DFT results

## KB4N4Cl in P3m1
GW (G0W0 from r2SCAN) results
computed energy band gap: 6.36 eV

## InGeSe in R-3m
r2SCAN+rVV10 results
volume per atom: 27.3 Å3/atom

## BaAuSn3 in I4mm
r2SCAN results
volume per atom: 28.6 Å3/atom
measured: volume 27.75 Å³/atom (293 K, diffraction)

## LiSb5S8 in P-1
r2SCAN, of the electrons alone, at long wavelengths results
birefringence δ: 0.682
index of refraction (n): 3.103

## NbWO2Cl4 in Cm
r2SCAN+rVV10 results
density: 4.81 g cm⁻³
energy relative to the most stable decomposition products: -14 meV per atom
atomization energy per atom: 5.10 eV per atom
DOS at EF: 0.18 per eV per atom

## NaLiZnCl4 in Pc
r2SCAN results
volume per atom: 26.3 Å3/atom

## BaI4 in C2/m
r2SCAN+rVV10 results
net magnetization: 0.00 Bohr magnetons per atom

## GeCN2 in R-3m
r2SCAN+D4 results
electron DOS mass: 0.47 m0
smallest vertical gap to the next band up among states near the conduction band edge: 3.29 eV
smallest principal value of the conduction-band effective mass tensor: 0.43 m0
heaviest principal electron mass: 0.50 m0
CB to CB+1 separation ΔE at the CBM k-point: 4.03 eV
m*_DOS,h: 2.82 m0

## K3Ba2Bi2H in I-4m2
r2SCAN results
formation energy per atom: -0.66 eV per atom

## NaAlSe2 in I4/mcm
G0W0 from r2SCAN results
smallest direct quasiparticle gap from G0W0 on top of r2SCAN: 4.31 eV
G₀W₀/r²SCAN gap difference Eg(direct) − Eg(fundamental): 0.30 eV

## TaOCl2 in C2/m
HSE06 results
computed min. direct gap: 1.93 eV
computed fundamental gap including spin–orbit effects: 1.82 eV

## Pr4Sc5Rh7O24 in P21
r2SCAN results
remark: 4f moments left out
net magnetization: 0.00 Bohr magnetons per atom

## MgGa2As2S4 in P-3m1
optB86b-vdW results
density: 3.71 g cm⁻³
energy relative to the most stable decomposition products: 20 meV per atom

## BaSnTe2 in R-3m
r2SCAN+rVV10, averaged at 300 K results
avg. mh*: 0.56 m0

## Cr2O3 in Ia-3
r2SCAN+U results
density: 5.03 g cm⁻³
measured: Cr2O3 (eskolaite, R-3c): density 5.21 g/cm³ (298 K)

## Mg3Rh4As in Im-3m
PBEsol, quasi-harmonic to first order results
average linear thermal expansion coefficient at 300 K (PBEsol): 13.2 ppm/K
mean linear CTE (300–1000 K, PBEsol): 14.0 ppm/K
Grüneisen γ (PBEsol, 300 K): 2.26
αV BT (300 K, PBEsol): 6.09 MPa/K

## NaAg3S2 in Fd-3m
r2SCAN results
net magnetization: 0.00 Bohr magnetons per atom

## BaBiO2I in Cmcm
DD-r2SCANH with spin-orbit coupling results
computed energy band gap: 4.55 eV

## LaAgO2 in P21/c
r2SCAN results
electron effective mass m*: 0.79 m0

## Na3PO2S2 in Pca21
r2SCAN+rVV10 results
volume per atom: 17.5 Å3/atom
measured: Na3PO2S2 (Pbca): volume 18.17 Å³/atom (diffraction)

## KZrS2 in R-3m
PBE results
net magnetization: 0.00 Bohr magnetons per atom

## Li5Al3Si2P2 in P-4m2
a calculation of effective masses (r2SCAN on HSE06's structure, without spin-orbit coupling) results
hole effective mass in the lightest direction: 0.33 m0
maximum eigenvalue of the hole effective-mass tensor: 0.57 m0
energy separation to the next band at the valence band maximum: 0.00 eV
smallest vertical gap to the next band up among states near the conduction band edge: 0.02 eV
smallest separation ΔE_min to the next band for near-edge hole states: 0.00 eV
energy separation between the CBM and the opposite-spin conduction band edge: 0.00 eV

## HoNiB4 in I4/mmm
r2SCAN results
volume per atom: 9.9 Å3/atom

## Na5InO4 in Pmmn
r2SCAN results
largest Brillouin scattering figure of merit n⁷p²/ρv: 12.2 10⁻⁹ m² s/kg
pressure coefficient of the mean refractive index: -1.45 10⁻³ per GPa
stress-optical constant C_max: 5.58 per TPa
max. AOFM for longitudinal acoustic waves: 0.90 10⁻¹⁵ s³/kg